Computed values

With r2SCAN, we obtain for Cs2S2O3·H2O in C2/m, monoclinic an electronic band gap at the r2SCAN level without SOC of 4.66 eV.
Calculations on karrooite (magnesium dititanate) with r2SCAN yield an electronic band gap at the r2SCAN level without SOC of 3.26 eV. As measured, MgTi2O5 (Cmcm) has a band gap of 3.6 eV (298 K).
Calculations on C6H4N2S2 in P21/c, monoclinic with r2SCAN yield an electronic band gap at the r2SCAN level without SOC of 2.70 eV.
With r2SCAN, we obtain for Cs4CaSn3Cl12 in Im-3m, cubic an electronic band gap at the r2SCAN level without SOC of 1.99 eV.
Calculations on hexagonal triberyllium dinitride with r2SCAN yield an electronic band gap at the r2SCAN level without SOC of 4.01 eV. As measured, Be3N2 (Ia-3) has a band gap of 3.8 eV (film, ellipsometry).
With r2SCAN, we obtain for cadmium metatitanate (CdTiO3) in Pnma, orthorhombic an electronic band gap at the r2SCAN level without SOC of 2.61 eV. Experiment gives it a band gap of 2.8 eV (powder, diffuse reflectance).
With r2SCAN, we obtain for BaSr2(PO4)2 in R-3m, rhombohedral an electronic band gap at the r2SCAN level without SOC of 6.39 eV.
With r2SCAN, we obtain for elpasolite caesium lithium yttrium chloride in Fm-3m, cubic an electronic band gap at the r2SCAN level without SOC of 5.44 eV. In experiments on Cs2LiYCl6 (Fm-3m), the band gap is 7.5 eV (estimate from optical spectroscopy).
Calculations on Li4ZnN3H3 in Imm2 with r2SCAN yield an electronic band gap at the r2SCAN level without SOC of 2.63 eV.
Calculations on rubidium strontium fluoride (RbSrF3) in P4/mbm, tetragonal with r2SCAN yield an electronic band gap at the r2SCAN level without SOC of 6.84 eV.
With r2SCAN, we obtain for NaLaOsO6 in P312, trigonal an electronic band gap at the r2SCAN level without SOC of 1.33 eV.
With r2SCAN, we obtain for PbMg(BO3)2 in R-3, rhombohedral an electronic band gap at the r2SCAN level without SOC of 2.51 eV.
Calculations on C14H13BN6ORuS in P-1, triclinic with r2SCAN yield an electronic band gap at the r2SCAN level without SOC of 2.67 eV.
With r2SCAN, we obtain for Sr3Ce2ThN6 in C2/m, monoclinic an electronic band gap at the r2SCAN level without SOC of 1.39 eV.
Calculations on SrSbS2I in P21/m, monoclinic with r2SCAN yield an electronic band gap at the r2SCAN level without SOC of 2.02 eV.
With r2SCAN, we obtain for C10H12Br2O2 in P-1 an electronic band gap at the r2SCAN level without SOC of 2.49 eV.
Calculations on NaYW2O8 in I-4, tetragonal with r2SCAN yield an electronic band gap at the r2SCAN level without SOC of 4.33 eV.
With r2SCAN, we obtain for bismuth oxysulphide (Bi2O2S) in C2/c, monoclinic an electronic band gap at the r2SCAN level without SOC of 1.70 eV.
With r2SCAN, we obtain for K2NaRhF6 in Fm-3m, cubic an electronic band gap at the r2SCAN level without SOC of 2.65 eV.
Calculations on FrSeO2Cl in P21/m, monoclinic with r2SCAN yield an electronic band gap at the r2SCAN level without SOC of 2.38 eV.
With r2SCAN, we obtain for TlBiP2S6 in P21, monoclinic an electronic band gap at the r2SCAN level without SOC of 2.24 eV. As measured, TlBiP2S6 (P21) has a band gap of 1.81 eV (optical).
Calculations on Cu2ScGaO4 in P-3m1 with r2SCAN yield an electronic band gap at the r2SCAN level without SOC of 1.39 eV.
Calculations on H3B3O6 in Pnma, orthorhombic with r2SCAN yield an electronic band gap at the r2SCAN level without SOC of 7.03 eV.
Calculations on CeAs2O6F2 in P-3m1, trigonal with r2SCAN yield an electronic band gap at the r2SCAN level without SOC of 1.96 eV.